{"compound": "cubic lanthanum aluminum oxide", "system": "+1.2% isotropic strain within the (111) plane", "method": "GW (G0W0@PBE)", "theoretical smallest direct gap [eV]": 4.843, "experiment": "unstrained LaAlO3 (perovskite, R-3c): band gap = 5.6 eV"}
{"compound": "Ta2NbPS10", "space_group": "Pmm2", "method": "DFT-PBEsol", "energy of formation [eV per atom]": -0.40}
{"compound": "Fe3Sn", "space_group": "P6_3/mmc", "system": "antiferromagnetic order between adjacent (0001) planes", "method": "RPBE", "net moment [μB per atom]": 0.00, "experiment": "Fe3Sn (P63/mmc): net moment = 1.7 μB/atom (at 2 K, by SQUID magnetometry, on a single crystal)"}
{"compound": "InAl3Sb4", "space_group": "R3m", "method": "DFT-PBE", "remark": "without LO-TO splitting", "top optical phonon [cm⁻¹]": 312}
{"compound": "InYN2", "space_group": "R3m", "method": "DFT-PBEsol", "density [g/cm³]": 5.767, "mean distance to the nearest neighbour [Å]": 2.186, "lattice constant a [Å]": 3.626, "lattice constant c [Å]": 17.59, "mean distance from the Y site to its 4 nearest neighbours [Å]": 2.228}
{"compound": "CdNiO2", "space_group": "P3m1", "method": "hybrid DFT (HSE06)", "theoretical band gap [eV]": 0.00}
{"compound": "BaSnO3", "space_group": "P63/mmc", "method": "DFT-PBE", "density [g/cm³]": 5.938, "mean distance to the nearest neighbour [Å]": 2.291, "lattice constant a [Å]": 5.970, "lattice constant c [Å]": 5.509, "mean distance from the Sn site to its 6 nearest neighbours [Å]": 2.117, "experiment": "BaSnO3 (cubic, Pm-3m): density = 7.24 g/cm³ (298 K)"}
{"compound": "BaSc2ZrO6", "space_group": "P4/mmm", "method": "DFT-PBEsol", "remark": "doubtful", "hole mass (harmonic mean over directions) [m_e]": 0.935}
{"compound": "TiSiC2", "space_group": "R3m", "system": "+3.6% strain along the [0001] axis, no transverse cell relaxation", "method": "PET-OMAD-S (machine-learned potential)", "energy relative to the unstrained cell [meV/atom]": 16.11, "uniaxial stress, positive in tension [GPa]": 11.92}
{"compound": "YSbTe4", "space_group": "P-6m2", "method": "DFT (LDA)", "theoretical band gap [eV]": 0.00}
{"compound": "GaAl2N3", "space_group": "I-4m2", "method": "HSE06@PBE", "theoretical band gap [eV]": 4.56, "experiment": "GaAl2N3 (alloy, P63mc): band gap = 4.87 eV (film, optical transmittance and reflectance)"}
{"compound": "Heusler MnCo2Si", "space_group": "Fm-3m", "method": "DFT-PBEsol", "volume [Å³ per atom]": 10.7, "experiment": "volume = 11.09 Å³/atom (diffraction)"}
{"compound": "Mo3WSe8", "space_group": "Imm2", "system": "+1.2% isotropic strain within the (010) plane", "method": "PBE+D3(BJ)", "remark": "doubtful", "mean electron mass [electron masses]": 0.56}
{"compound": "SnGe2O6", "space_group": "C2/c", "system": "+1% isotropic strain within the (001) plane", "method": "DFT-PBEsol", "lowest optical phonon at the zone centre (negative if imaginary) [cm⁻¹]": 57.40}
{"compound": "Ge3Si7", "space_group": "R3m", "system": "external pressure of 1.5 GPa", "method": "GFN1-xTB (tight binding)", "theoretical band gap [eV]": 0.39, "experiment": "Si0.70Ge0.30 (alloy, amorphous): optical gap = 1.5 eV (film, hydrogenated amorphous alloy)"}
{"compound": "InAl5N5P", "space_group": "P3m1", "method": "DFT-PBE", "volume [Å³ per atom]": 13.0}